First-principles data

When FeNi$_{2}$(101) (I4$_{1}$/amd, no. 141) (t$_{film}$ = 10.3 Å) is calculated with r2SCAN, the density of states within about 0.2 eV of the Fermi level is 0.688 states/eV per atom, the spin polarisation near the Fermi level is -52.75 % and the largest spin moment on one atom is 3.330 μB.

When Nb$_{8}$Zn$_{2}$C$_{4}$AsP (Imm2, no. 44) is calculated with r2SCAN, the formation energy is -0.66 eV per atom.

When the (111) surface of Co (Fm-3m) (6.0 Å film) is calculated with PBEsol+SOC, the density of states within about 0.2 eV of the Fermi level is 1.219 states/eV per atom, the largest spin moment on one atom is 1.672 μB and the largest orbital moment on one atom, in size is 0.075 μB.

We ran HSE06 on a neutral Pt vacancy (next to 4 Au, 4 Pt and 4 Zn) in Pt3AuZn2 (P4/mmm) (24-atom cell, from the pure elements) (remark: doubtful: it includes the strain energy of another functional's geometry) and found that its formation energy is 0.97 eV.

We ran r²SCAN+D3(BJ) on TaNbCSe$_{2}$ (P3m1, no. 156) and found that its lattice constant a is 3.319 Å, its lattice constant c is 9.006 Å, its density is 8.579 g/cm³, its mean distance to the nearest neighbour is 2.385 Å and its mean spacing of the layers is 9.007 Å.

When Al$_{4}$NP$_{3}$ (Cm, no. 8) is calculated with HSE06, the calculated widest gap near the Fermi level is 1.357 eV and the calculated gap between filled and empty levels is 1.357 eV.

We ran HSE12 on Al$_{6}$AsSb$_{5}$(100) (C2, no. 5) (t$_{film}$ = 6.4 Å) and found that its ionization potential is 5.62 eV.

When KRbSnI$_{6}$ (Pc, no. 7) is calculated with PBEsol, the energy of mixing from K2SnI6 and Rb2SnI6 in the P21/c structure is 1.688 meV/atom.

When the (100) surface of SnGe4C (I-4m2) (3.8 Å film, hydrogen-capped) is calculated with PBEsol, the surface energy relative to the bulk and H2 molecules is -0.037 J/m².

When a P substitutional on O (P$_\text{O}$) (6-fold site) in Ca$_{6}$SnO$_{8}$ (Fm$\bar{3}$m, no. 225) (1/16 substitution) is calculated with PBEsol, the substitution energy is 7.94 eV.

We ran vdW-DF2 on ScRhPtZn(110) (F$\bar{4}$3m, no. 216) (t$_{film}$ = 8.8 Å) and found that its density of states within about 0.2 eV of the Fermi level is 0.433 states/eV per atom.

When a neutral Pd vacancy in LaIrPdGa2 (P4/nmm) (30-atom cell, from the pure elements) is calculated with mBEEF (remark: doubtful: it includes the strain energy of another functional's geometry), the formation energy is 1.83 eV.

In experiments on Ag6GeSO8 (I41/amd), a = 7.149, c = 18.063 Å (diffraction). When Ag$_{6}$GeSO$_{8}$ (I4$_{1}$/amd, no. 141) is calculated with r2SCAN, the lattice constant a is 6.977 Å, the lattice constant c is 18.29 Å, the density is 6.564 g/cm³, the mean distance to the nearest neighbour is 1.861 Å and the mean distance from Ge to its 4 nearest neighbours is 1.767 Å.

We ran r2SCAN on a neutral Ag-on-Co antisite defect (Ag$_\text{Co}$) in Co$_{4}$AgSe$_{8}$ (I$\bar{4}$m2, no. 119) (26-atom supercell, referenced to the pure elements) and found that its formation energy is 1.55 eV.

We ran HSE06 on a neutral Ga monovacancy (V$_\text{Ga}$) (site 2 of 4) in In$_{2}$Ga$_{6}$P$_{7}$As (Cm, no. 8) (32 atoms/cell) and found that its calculated widest gap near the Fermi level is 1.033 eV and its calculated gap between filled and empty levels is 0.000 eV.

We ran LDA on an isolated sheet of Nb$_{2}$MoTe$_{6}$ (C2/m, no. 12) (2-layer stack) and found that its work function is 4.99 eV.

When CaH$_{2}$F$_{4}$(010) (Fddd, no. 70) (t$_{film}$ = 10.1 Å) is calculated with HSE06, the distance between the film's outermost nuclei is 9.019 Å and the shortest distance between two atoms is 1.027 Å.

When a Sn substitutional on Al (Sn$_\text{Al}$) (site 3 of 7) in GaAl$_{7}$Sb$_{8}$ (P3m1, no. 156) (1/21 substitution) is calculated with BEEF-vdW (remark: doubtful: it includes the strain energy of another functional's geometry), the substitution energy is 0.90 eV.

When a Pb substitutional on Ba (Pb$_\text{Ba}$) in rhombohedral BaCN$_{2}$ (1/12 substitution) is calculated with LDA (remark: doubtful: it includes the strain energy of another functional's geometry), the substitution energy is 4.19 eV.

When a neutral As-on-Cu antisite defect (As$_\text{Cu}$) in BaCuAsS$_{4}$ (I$\bar{4}$, no. 82) (28 atoms/cell) is calculated with HSE06, the calculated widest gap near the Fermi level is 1.843 eV and the calculated gap between filled and empty levels is 0.000 eV.

We ran r²SCAN+rVV10 on Ti$_{9}$Ge$_{2}$Te$_{16}$ (R3m, no. 160) (far configuration) and found that its density of states within about 0.4 eV of the Fermi level is 0.484 states/eV per atom and its interaction energy of the pair (negative for attraction) is 0.143 eV.

We ran r2SCAN on a (101) slab of Pt$_{4}$AgCu$_{5}$ (~8 Å thick ({501} of the parent tetragonal lattice), outermost Cu replaced by Ru) and found that its density of states within about 0.2 eV of the Fermi level is 0.755 states/eV per atom, its spin polarisation near the Fermi level is -8.39 % and its largest spin moment on one atom is 1.605 μB.

When MgAlGaSe$_{2}$Te$_{2}$ (C2, no. 5) is calculated with PBEsol, the hole mass (harmonic mean over directions) is 0.309 m_e, the shear modulus (Hill average) is 16.93 GPa, the Young's modulus (Hill average) is 43.30 GPa, the highest zone-centre vibration of the computed cell is 340.2 cm⁻¹, the energy of mixing from MgGa2Se2Te2 and MgAl2Se2Te2 in the C2 structure is 1.550 meV/atom and the Poisson's ratio (Hill average) is 0.279.

We ran rVV10 on an isolated sheet of HgPtCl$_{6}$ (C2/m, no. 12) (1L) and found that its electron affinity is 5.76 eV.

We ran PBEsol on a Fe substitutional on In (Fe$_\text{In}$) in pyrochlore In$_{2}$Si$_{2}$O$_{7}$ (1/8 substitution) and found that its substitution energy is 1.42 eV.

When an isolated sheet of BiSbSe$_{2}$Te (P2$_{1}$/m, no. 11) (2-layer stack) is calculated with TM, the ionization potential is 5.44 eV.

We ran LDA on TaMo$_{3}$C$_{4}$ (Pm$\bar{3}$m, no. 221) and found that its density of states within about 0.4 eV of the Fermi level is 0.529 states/eV per atom.

We ran PBEsol on Ba$_{8}$La (I4/mmm, no. 139) and found that its lowest optical phonon at the zone centre (negative if imaginary) is 42.32 cm⁻¹.

We ran PBEsol on a (101) slab of PdAuAl$_{4}$ (approximately 14 Å thick, {111} in cubic notation, with indium replacing the outermost aluminum) and found that its density of states within about 0.2 eV of the Fermi level is 0.383 states/eV per atom.

We ran LDA on a neutral Cd interstitial in Cd8S7Se (R3m) (48-atom cell, from the pure elements) (remark: doubtful: it includes the strain energy of another functional's geometry) and found that its formation energy is 1.87 eV.

When a Cl substitutional on I (Cl$_\text{I}$) in Rb$_{3}$OI (Pm$\bar{3}$m, no. 221) (1/7 substitution) is calculated with r²SCAN+D4, the substitution energy is -0.35 eV.

When the (10-10) surface of Sn2GeSi (P-3m1) (11.0 Å film, hydrogen-capped) is calculated with LDA, the work function is 4.28 eV.